{"compound": "Na2La2SnSe5", "space_group": "No. 12", "method": "r2SCAN+rVV10", "energy above competing phases [meV/atom]": 15}
{"compound": "TbMg3", "space_group": "No. 225", "method": "GGA-PBE", "bulk modulus [GPa]": 41}
{"compound": "NdCuSb2", "space_group": "No. 129", "method": "r2SCAN+rVV10", "volume [Å³ per atom]": 23.8, "experimental value": "volume = 23.15 Å³/atom (diffraction)"}
{"compound": "Ra2YInO5", "space_group": "No. 46", "method": "r²SCAN", "magnetic moment [μB per atom]": 0.00}